DFT (r2SCAN) predicts that a scandium-for-yttrium substitution in perovskite YGaO₃ (1/8 substitution) has a cell parameter a of 5.527 Å, a b lattice parameter of 7.546 Å, a c-axis length of 5.236 Å, a ⟨d⟩ from the doped site to its 8 NNs of 2.357 Å and an atomic volume change ΔΩ/Ω0 of -0.942 %. hybrid DFT (HSE06) predicts that TlTaSe3 [Pnma] has a cell parameter a of 9.819 Å, a b lattice parameter of 3.656 Å, a c-axis length of 15.17 Å, a crystal density of 7.591 g cm⁻³, an average nearest-neighbour interatomic distance of 2.615 Å and a shortest interatomic distance of 2.369 Å. In the lab, TlTaSe3 (Pnma) shows a = 9.554, b = 3.624, c = 14.727 Å (on the paper's own axes). hybrid DFT (HSE06) predicts that a cobalt-for-iron substitution in Rb₃FeO₃ [C2/m] (1/6 substitution) has a cell parameter a of 7.433 Å, a b lattice parameter of 11.59 Å, a c-axis length of 6.815 Å, a ⟨d⟩ from the doped site to its 4 NNs of 1.894 Å and an atomic volume change ΔΩ/Ω0 of -0.196 %. DFT (r2SCAN) gives Br substituting for S in PdBiS [P213] (1 in 8) a cell parameter a of 6.392 Å, a ⟨d⟩ from the doped site to its 4 NNs of 2.759 Å and an atomic volume change ΔΩ/Ω0 of 2.135 %.